DFT results

Within LDA, a sheet of InBr [Cmcm] (1 layer) is found to have an ionization energy of 5.30 eV.
An ultrathin sheet of monoclinic ordered PtS0.5Se1.5 [Pm] (2 layers thick) was studied in r2SCAN+rVV10 (remark: doubtful), where its ionization energy equals 5.76 eV.
Within r²SCAN, the (001) surface plane of orthorhombic Li2HOI [Pnma] (t_film = 6.6 Å) is found to have an ionization energy of 6.28 eV.
Within WC, the (100) surface plane of tetragonal MgHg2Te3 [I-4m2] (t_film = 4.6 Å) is found to have an ionization energy of 5.26 eV.
The (110) surface plane of B1 ZnO (t_film = 15.1 Å) was studied in rev-vdW-DF2, where its ionization energy equals 5.43 eV. Measurements on ZnO (P63mc) find an ionisation energy of 7.92 eV.
Within HSE06@PBE, an ultrathin sheet of tellurite (TeO2) (1L) is found to have an ionization energy of 6.74 eV.
The (001) surface of Mg4ZnO5 [Immm] (22.1 Å film) was studied in PBEsol+D3(BJ), where its ionization energy equals 4.29 eV.
The (10-10) surface plane of hexagonal MgTe [P63mc] (t_film = 3.9 Å) was studied in HSE06@PBE, where its ionization energy equals 6.32 eV.
The (110) surface of orthorhombic tridymite (SiO2) [C2221] (13.1 Å film) was studied in PBEsol, where its ionization energy equals 6.50 eV. Experiment gives SiO2 (amorphous) an ionisation energy of 9.4 eV.
An ultrathin sheet of rhombohedral GaS [R-3m] (2 layers thick) was studied in r2SCAN+rVV10, where its ionization energy equals 6.13 eV. As measured, GaS (P63/mmc) has an ionisation energy of 6.5 eV.
Within PBEsol, the (100) surface of ZrO2 [P42/nmc] (10.8 Å film) is found to have an ionization energy of 5.81 eV.
Within LDA, the (11-20) surface plane of rhombohedral Al3BAs4 [R3m] (t_film = 7.7 Å) is found to have an ionization energy of 5.38 eV.
The (001) surface plane of tetragonal ZrGeO4 [I41/a] (t_film = 10.5 Å) was studied in PBE+rVV10L, where its ionization energy equals 7.54 eV.
The (110) surface plane of rock-salt BaS [Fm-3m] (t_film = 11.4 Å) was studied in r²SCAN, where its ionization energy equals 3.86 eV. When BaS (cubic, Fm-3m) is measured, the ionisation energy is 4.9 eV (298 K, photoelectric threshold).
Within r2SCAN+rVV10, an ultrathin sheet of monoclinic ZrSnS4 [P2/m] (3 layers thick) is found to have an ionization energy of 6.91 eV.
A (001) film of GaN (about 8 Å thick) was studied in RPBE, where its ionization energy equals 4.52 eV.
Within r2SCAN+rVV10, the (11-20) surface plane of trigonal ordered Sc0.25Al0.75N [P3m1] (t_film = 8.0 Å) is found to have an ionization energy of 5.13 eV.
The (100) surface plane of orthorhombic ordered Sn0.5Si0.5O2 [Pmn21] (t_film = 4.5 Å) was studied in HSE06+D3(BJ) (remark: doubtful: the cell's symmetry or starting geometry may have kept it from a lower structure), where its ionization energy equals 7.62 eV.
The (11-20) surface of Zn2SSe [R3m] (3.9 Å film) was studied in PBEsol, where its ionization energy equals 5.93 eV.
The (010) surface plane of monoclinic ordered Ga0.5Al0.5N [Cm] (t_film = 7.9 Å) was studied in PBEsol, where its ionization energy equals 5.78 eV.
A sheet of B2O3 [R-3c] (1 layer) was studied in r2SCAN+rVV10, where its ionization energy equals 7.46 eV.
Within rSCAN, an ultrathin sheet of Ga3TeS2 is found to have an ionization energy of 5.99 eV.
The (110) surface plane of rock-salt SrSe (t_film = 13.2 Å) was studied in PBE0@PBE, where its ionization energy equals 5.15 eV.
Within r2SCAN+D4, an ultrathin sheet of trigonal ordered GaSe0.5S0.5 [P3m1] (4 layers thick) is found to have an ionization energy of 5.60 eV.
The (100) surface plane of orthorhombic ordered Cd0.5Zn0.5Te [Pmn21] (t_film = 9.0 Å) was studied in BLYP+D3(BJ), where its ionization energy equals 5.04 eV.
Within r²SCAN, a sheet of WMoS2Se2 (under +2.25% of biaxial strain in its plane) is found to have an ionization energy of 5.69 eV.
Within HSE06@PBE, the (010) surface of NaLiSb2Se4 [Cm] (14.3 Å film) is found to have an ionization energy of 4.93 eV.
Within PBEsol, the (11-20) surface of AgBiS2 [R-3m] (4.0 Å film) is found to have an ionization energy of 4.74 eV.
Within HSE06@PBE, a sheet of Li3AlGa2S6 [C2] (2 layers) is found to have an ionization energy of 7.50 eV.
The (110) surface plane of cubic ZnS (t_film = 11.4 Å) was studied in HSE06@PBE, where its ionization energy equals 6.87 eV. In experiments on the (110) surface of ZnS (F-43m), the ionisation energy is 7.5 eV ((110) face, photoemission).
Within LDA, an ultrathin sheet of monoclinic Sn2AsPCl2 [Pm] (1L) (remark: doubtful) is found to have an ionization energy of 5.94 eV.
Within AM05, the (100) surface plane of monoclinic Ba2CaB2O6 [C2/m] (t_film = 4.2 Å) is found to have an ionization energy of 3.08 eV.